Calculated properties

r2SCAN+rVV10 run on Sr3Nd2Al2O9 in I4/mmm (remark: 4f levels left out) finished: calculated band-gap energy = 3.18 eV
r2SCAN+rVV10 run on SbSBr in Pnma finished: E_form = -0.52 eV per atom
r2SCAN run on RbP in P2_12_12_1, orthorhombic finished: E_form = -0.52 eV per atom
r2SCAN run on cubic Zr2C in Fd-3m finished: width of the spectral range with hyperbolic behavior = 0.00 eV, chroma = 18, lightness in CIE L*a*b* colour space = 76, a* = 2, b* (yellowness/blueness) = 18, lowest of the three principal plasma energies = 2.89 eV
r2SCAN run on HoTl2In5 in P4/mmm finished: mass density = 9.02 g/cm³, D(EF) = 0.45 per eV per atom
DD-RSH-CAM with spin-orbit coupling run on AgCdTeI in R3m, rhombohedral finished: calculated excess of the smallest direct bandgap over the fundamental bandgap at the DD-RSH-CAM level = 0.00 eV
r2SCAN run on cubic perovskite LaAlO3 finished: E_form = -3.62 eV per atom; vs observed: La2Al2O6 (R-3c): formation enthalpy -3588 kJ/mol, or -3.7185 eV/atom (298 K)
r2SCAN run on Cu2BeHfTe4 in P-42m (remark: without LO-TO splitting) finished: highest optical phonon frequency at Γ = 409 cm⁻¹
LDA run on RaTeCl6 in R-3m, rhombohedral finished: attenuation length at a wavelength of 30.4 nm from time-dependent DFT = 89.0 nm, attenuation length at a wavelength of 58.4 nm from time-dependent DFT = 10.3 nm, TDDFT reflectance at 30.4 nm = 0.23 %, TDDFT reflectance at 58.4 nm = 12.0 %, attenuation length at λ = 30.4 nm normalized to its value at λ = 58.4 nm = 8.6
r2SCAN run on Li2CN2 in R-3m (remark: without LO-TO splitting) finished: highest optical phonon frequency at Γ = 2111 cm⁻¹; vs observed: Li2CN2 (I4/mmm): highest zone-centre phonon 2035 cm⁻¹ (powder, diffuse-reflectance FTIR)
r2SCAN+rVV10 with independent particles and HSE06's gap, where absorption reaches 1 per μm run on Ca2SnSe4 in Cmmm, orthorhombic finished: absorption onset (α = 1 μm⁻¹) = 1.41 eV
r2SCAN+rVV10 run on ThBiPo in Pnma, orthorhombic finished: magnetization M = 0.00 μ_B/atom
r2SCAN+rVV10 run on Cu2ZnI6 in P2, monoclinic finished: magnetization M = 0.00 μ_B/atom
a switching path run on Cd(OH)2 in P2_1, monoclinic finished: intrinsic coercive field = 46.2 MV/cm
r2SCAN+rVV10 run on RbTlCl in Cmcm, orthorhombic finished: mass density = 5.31 g/cm³, signed distance to the hull of all other phases (positive above) = 102 meV/atom, cohesive energy Ec = 2.92 eV per atom, D(EF) = 0.22 per eV per atom
PBEsol run on Pd5AlI2 in I4/mmm, tetragonal finished: twice the first moment of the Eliashberg function α²F(ω) = 30 meV², electron-phonon-coupling-weighted log-average phonon energy = 9.3 meV
r2SCAN+rVV10 run on ThSc in Fd-3m, cubic finished: magnetization M = 0.00 μ_B/atom
r2SCAN run on NaBi2InO6 in R3, rhombohedral finished: mass density = 7.88 g/cm³, signed distance to the hull of all other phases (positive above) = 51 meV/atom, cohesive energy Ec = 3.88 eV per atom
HSE06 run on Be2P2Se6 in R-3, rhombohedral finished: calculated minimum vertical gap between the valence and conduction bands = 2.25 eV
PBEsol run on NbB2 in I4_1/amd, tetragonal finished: PBEsol (∂P/∂T)_V at 300 K = 5.16 MPa/K
r2SCAN run on Ba2NiGa in Cmcm, orthorhombic finished: calculated band-gap energy = 0.00 eV
PBEsol run on Zr2BeB3 in Pmm2, orthorhombic finished: electron-phonon-coupling-weighted log-average phonon energy = 41.2 meV, twice the first moment of the Eliashberg function α²F(ω) = 841 meV²
PBEsol run on La5Pb3C in P6_3/mcm, hexagonal finished: mass density = 8.26 g/cm³, D(EF) = 1.28 per eV per atom
r2SCAN run on BaLa2ZnO5 in I4/mcm, tetragonal finished: high-frequency dielectric constant ε∞ (r2SCAN) = 4.46